- rock-salt LiF: GGA-PBEsol bulk modulus 75 GPa; vs measured: bulk modulus = 66.51 GPa (298 K, isothermal)
- cubic Rb$_{4}$BrF$_{3}$ in Pm$\bar{3}$m, no. 221: GGA-PBEsol bulk modulus 20 GPa
- rock-salt SrTe in Fm$\bar{3}$m, no. 225: LDA bulk modulus 39 GPa; vs measured: bulk modulus = 39.5 GPa (powder)
- cubic Cu$_{3}$AgBr$_{4}$ in Pm$\bar{3}$m, no. 221: GFN1-xTB (tight binding) bulk modulus 65 GPa